Computed values

Formula  Space group  System  Method  Remark  Result  expt.
YLuSi2O7  C2  +2% uniaxial strain along [001]  PBE  -  direction-averaged hole mass m_h (harmonic mean) 2.886 m₀; E_strain 2.059 meV atom⁻¹; uniaxial tensile stress (negative in compression) 2.565 GPa  -
FeSi-type ruthenium monosilicide  P2_13  -  MACE-MPA-0 (machine-learned potential)  -  bulk modulus 195 GPa  -
Ta4PBr  P4mm  -  MACE-MPA-0 (machine-learned potential)  -  bulk modulus 59 GPa  -
Sn4TeS3Se4  P3m1  -  LDA  -  electron band mass 0.39 m₀  -
NiZrHf2Si4  Pm  +2% uniaxial strain along [010], other dimensions held  PBEsol  -  density of electronic states g(E) within roughly 0.2 eV on either side of the Fermi level 0.494 states/eV per atom; E_strain 4.662 meV atom⁻¹; uniaxial tensile stress (negative in compression) 4.689 GPa  -
CaMgNH  I41md  -  LDA  -  electron band mass 0.70 m₀  -
Si2N2O  Cmc21  +2% uniaxial strain along [001], other dimensions held  PBEsol  -  calculated smallest direct gap 4.746 eV  -
demicheleite-(Br) (BiSBr)  Pnma  -  HSE06@PBE  -  calculated E_gap 2.63 eV  optical gap 1.96 eV (optical absorption)
sodium bismuth disulfide  R-3m  at 4.5 GPa  PBEsol  -  stiffness matrix element C33 79.62 GPa; stiffness matrix element C44 41.74 GPa  -
GeSi2N4  Pm  -3% biaxial strain in the (100) plane  r2SCAN  -  calculated smallest direct gap 4.411 eV  -
TiHfC2  R3m  -  rev-vdW-DF2  without LO-TO splitting  highest optical phonon frequency at Γ 684 cm-1  -
MgLiF3  Cmcm  -  PBE  -  direction-averaged hole mass m_h (harmonic mean) 2.215 m₀  -
scandium orthoaluminate  Cm  -  PBEsol  -  cell volume per atom 10.4 Å^3/atom  ScAlO3 (Pnma): volume 9.30 Å³/atom (283 K, diffraction)
GeSi7  P-43m  -2% uniaxial strain along [111]  PBE  -  lowest optical phonon frequency at Γ (imaginary shown as negative) 114.5 cm-1  -
δ-tungsten mononitride  P-6m2  -  r2SCAN  without LO-TO splitting  highest optical phonon frequency at Γ 477 cm-1  -
pyrochroite H2MnO2  P-3m1  -  rev-vdW-DF2  not the ground state  magnetic moment per atom 1.00 μ_B/atom  -
ReTa  Cmmm  -0.5% uniaxial strain along [010]  LDA  -  density of electronic states g(E) within roughly 0.2 eV on either side of the Fermi level 0.519 states/eV per atom; average v_F 7.160 10⁵ m/s; E_strain 0.440 meV atom⁻¹; uniaxial tensile stress (negative in compression) -1.825 GPa  -
SnMoTe4  -  sheet  PBE  -  lowest optical phonon frequency at Γ (imaginary shown as negative) 18.10 cm-1  -
thallium monochloride  F-43m  -  PBE  -  electron band mass 0.73 m₀  TlCl (Pm-3m): electron mass 0.56 m_e (polaron mass, low temperature, cyclotron resonance)
Ni3Sb  P6_3/mmc  -  PBE  -  density of electronic states g(E) within roughly 0.2 eV on either side of the Fermi level 0.829 states/eV per atom; energy difference ΔE with respect to the Pmmn phase 13.94 meV atom⁻¹  -
NbHfMg2O6  P4/mmm  -  r2SCAN  -  total DOS at the Fermi energy 0.239 states/eV per atom  -
ZnPbO2  P4mm  +2.4% uniaxial strain along [110]  HSE06@PBE  -  calculated smallest direct gap 3.008 eV  -
Ti2HfZrO8  P-1  +2% biaxial strain in the (001) plane  CHGNet 0.3.0 (machine-learned potential)  -  cell volume per atom 12.0 Å^3/atom  -
CdHgZn3Se5  Imm2  -  PET-MAD-S 1.6 (machine-learned potential)  -  lowest optical phonon frequency at Γ (imaginary shown as negative) 26.06 cm-1  -
GaInNi4Mn2  R-3m  -  PBEsol  -  density of electronic states g(E) within roughly 0.2 eV on either side of the Fermi level 0.660 states/eV per atom; DOS spin polarization near E_F -28.29 %; maximum atom-resolved spin moment 3.361 μB  -
rutile titanium(IV) oxide  P4_2/mnm  +1.5% biaxial strain in the (100) plane  PBEsol  -  E_strain 4.444 meV atom⁻¹; average in-plane stress (σ_xx + σ_yy)/2 (tensile > 0) 4.852 GPa  -
Co9TiTa2  P-3m1  -  SevenNet-l3i5 (machine-learned potential)  -  lowest optical phonon frequency at Γ (imaginary shown as negative) 69.38 cm-1  -
TaCaSbO6  F-43m  -  LDA+U  -  cell volume per atom 13.1 Å^3/atom  -
Si4GeC3  P-43m  -  PBEsol  doubtful  density of electronic states g(E) within roughly 0.2 eV on either side of the Fermi level 0.117 states/eV per atom  -
NiPdCoMn  Pmm2  +1% biaxial strain in the (010) plane  LDA  -  calculated E_gap 0.00 eV  -
Fe2CaS4  I4_1/amd  -  PBEsol  doubtful: the average over energy may be far from the value at the Fermi level itself, and can even change the other way  density of electronic states g(E) within roughly 0.4 eV on either side of the Fermi level 0.777 states/eV per atom  -
ordered Cd0.5Hg0.5Se  P-4m2  -  PET-MAD-S 1.6 (machine-learned potential)  -  stiffness matrix element C44 20.65 GPa; ν (Hill average) 0.367; longitudinal wave speed c_L in a polycrystal 3.129 km/s; polycrystalline transverse sound velocity 1.434 km/s; elastic-constant Debye temperature T_D 156.0 K  -